Within PBE0, sphalerite (zinc(II) sulfide) is found to have a formation energy of -0.98 eV/atom. As measured, it has a formation enthalpy of -203 kJ/mol (β).
Zn2GeO4 (space group R-3) was studied in HSEsol, where its formation energy equals -1.72 eV/atom.
Within PBEsol, Cs2AgF4 (space group Cmce, No. 64) is found to have a formation energy of -2.10 eV/atom.
Heusler Pd2TiSn (space group Fm-3m) was studied in vdW-DF2, where its formation energy equals -0.41 eV/atom.
Within r²SCAN+D4, tetragonal Na3SbS4 (space group P-421c) (remark: the highest polar mode's) is found to have a TO phonon at Γ of 394 cm⁻¹.
rock-salt lanthanum monosulfide was studied in PET-OMat, Reuss's bound at 300 K, on a structure that the potential relaxed and DFT didn't, where its bulk modulus equals 76 GPa. Experimentally, LaS (Fm-3m) has a bulk modulus of 89 GPa (powder, synchrotron X-ray diffraction in a diamond anvil cell).
rock-salt tin monotelluride was studied in RPBE, where its lattice constant a equals 6.486 Å. When it is measured, a = 6.302 Å (NaCl type, 300 K, Te-saturated).
spinel zinc cobaltite was studied in BLYP (remark: the highest polar mode's), where its TO phonon at Γ equals 594 cm⁻¹.
niobium pentaiodide (NbI5) (space group P-1, No. 2) was studied in SCAN, where its lattice constant a equals 7.196 Å, its lattice constant b equals 7.775 Å, its lattice constant c equals 10.540 Å, its cell angle α equals 109.05 degrees, its cell angle β equals 91.20 degrees and its cell angle γ equals 116.14 degrees. In the lab, it shows a = 7.591, b = 10.322, c = 6.977 Å (X-ray diffraction, on the paper's own axes).
Within optB88-vdW, alpha-cesium chloride (space group Pm-3m, No. 221) is found to have an isotropic shear modulus of 11.9 GPa, an isotropic Young's modulus of 29.9 GPa, an isotropic Poisson's ratio of 0.253, an elastic constant C11 of 39.1 GPa, an elastic constant C12 of 10.7 GPa and an elastic constant C13 of 10.7 GPa. As measured, CsCl (Pm-3m) has a shear modulus of 9.91 GPa (CsCl structure, polycrystal, 298 K, Voigt-Reuss-Hill average of single-crystal constants, from single-crystal elastic constants), a Young's modulus of 25 GPa (cubic, 293 K, polycrystal average from single-crystal data), a Poisson's ratio of 0.27, a C11 of 36.6 GPa and a C12 of 8.93 GPa (single crystal, 286 K).
pyrophanite (manganese(II) titanate) (space group R-3, No. 148) was studied in r²SCAN+U (remark: the highest of several in any direction; with HSE06's ε∞), where its LO phonon at Γ equals 763 cm⁻¹.
Within r²SCAN0, rock-salt CsH (space group Fm-3m) is found to have a volume of 32.4 Å³/atom. In the lab, it shows a volume of 32.40 Å³/atom (diffraction).